DFT-PBE gives trigonal ZrGeSi2O8 (P3) a volume of 19 Å³/atom. MEAM (force field) predicts that trigonal Ni2Mn (P-3m1) has a volume of 11 Å³/atom. DFT (LDA) gives LiNbO2 (P63/mmc) (+3% biaxial strain in the (0001) plane) a volume of 10 Å³/atom. Experimentally, unstrained LiNbO2 (P63/mmc) has a volume of 9.66 Å³/atom (diffraction). SevenNet-0 (machine-learned potential) predicts that rhombohedral AlGa2ScO6 (R-3) (ordered R-3 structure with 0% unlike-atom pairs) has a volume of 10 Å³/atom. DFT-PBE predicts that rhombohedral ordered Sn0.1Ge0.7Si0.2 (R3m) (biaxial ε∥ = -2%, (0001) plane) has a volume of 24 Å³/atom. DFT (LDA) gives orthorhombic PbCoH3 (Cmcm) a volume of 10 Å³/atom. SevenNet-0 (machine-learned potential) gives monoclinic Nb5HfN6 (C2/m) a volume of 11 Å³/atom. PET-OMAD-S (machine-learned potential) gives InGaSb2 (P3m1) a volume of 32 Å³/atom. DFT-PBEsol predicts that HfTiSO (P3m1) has a volume of 13 Å³/atom. DFT-PBEsol predicts that monoclinic Zn5HgSe6 (Pm) (biaxial ε∥ = +1%, (001) plane) has a volume of 24 Å³/atom. PET-MAD-S 1.6 (machine-learned potential) predicts that triclinic Sc3LuLa4O12 (P-1) (uniaxial strain ε = +1% along [001]) has a volume of 14 Å³/atom. SevenNet-l3i5+D3(BJ) (machine-learned potential) gives monoclinic GaAlIn4Se3S3 (Cm) (biaxial ε∥ = +2%, (001) plane) a volume of 23 Å³/atom. MACE-MPA-0+D3(BJ) (machine-learned potential) predicts that cubic Zr2SrBaO6 (Fm-3m) has a volume of 15 Å³/atom. SevenNet-l3i5 (machine-learned potential) predicts that tetragonal In3Ca2As3 (P4mm) (uniaxial strain ε = +1% along [110]) has a volume of 26 Å³/atom. rigid-ion Morse (force field) predicts that trigonal ordered Mg0.5Zn0.5O (P3m1) (biaxial ε∥ = +1%, (0001) plane) has a volume of 12 Å³/atom. PET-OMAD-S (machine-learned potential) gives tetragonal NbHfO4 (I41/amd) (biaxial ε∥ = -0.75%, (100) plane) a volume of 10 Å³/atom. DFT-PBEsol gives Cd2Zn6S7Se (Cm) a volume of 21 Å³/atom. PET-MAD-S 1.6 (machine-learned potential) predicts that orthorhombic Zn2Ba (Imma) has a volume of 28 Å³/atom. rigid-ion Morse (force field) gives perovskite MgGeO3 (biaxial ε∥ = +0.5%, (001) plane) a volume of 9 Å³/atom. As measured, unstrained MgGeO3 (C2/c) has a volume of 10.88 Å³/atom (293 K, diffraction). DFT-PBEsol gives trigonal FeInNAs (P3m1) a volume of 16 Å³/atom. DFT-PBE gives Si a volume of 20 Å³/atom. When it is measured, the volume is 20.02 Å³/atom (298 K, diffraction). PET-OMAD-S (machine-learned potential) predicts that mohite (SnCu2S3) has a volume of 20 Å³/atom. Measurements on SnCu2S3 (Cc) find a volume of 20.11 Å³/atom (diffraction). DFT-PBE gives monoclinic Sn2Cu2Ag3Pd (Pm) a volume of 17 Å³/atom. SevenNet-0 (machine-learned potential) predicts that tetragonal AgNaCl2 (P4/mmm) has a volume of 22 Å³/atom. GFN1-xTB (tight binding) predicts that trigonal ordered Ge0.75Si0.25 (P3m1) (biaxial ε∥ = -2.25%, (0001) plane) has a volume of 23 Å³/atom. rigid-ion Morse (force field) gives monoclinic Zn6MgO7 (C2/m) a volume of 9 Å³/atom. GFN1-xTB (tight binding) predicts that willemite-II Si3N4 (I-43d) has a volume of 10 Å³/atom. Experiment gives Si3N4 (P63/m) a volume of 10.42 Å³/atom (diffraction). MACE-MPA-0 (machine-learned potential) predicts that cubic TiGe (F-43m) has a volume of 26 Å³/atom. DFT (LDA) predicts that orthorhombic NiPtCoCu (Pmmm) (biaxial ε∥ = -1.5%, (100) plane) has a volume of 11 Å³/atom. DFT-PBE predicts that LaNi2In4 (Pnma) has a volume of 21 Å³/atom. DFT-PBE gives Ga5PAs2Sb2 (R3m) (at 1.5 GPa) a volume of 25 Å³/atom. GFN1-xTB (tight binding) gives GeSi2N4 (R3m) (+2.4% biaxial strain in the (11-20) plane) a volume of 10 Å³/atom.